Benchmark for C6H8Br2Cl4N4Pd (C2/c)

Volume. Experiment gives 15.63 Å³/atom (295 K, diffraction). Calculations give 14.85 Å³/atom with r²SCAN+rVV10.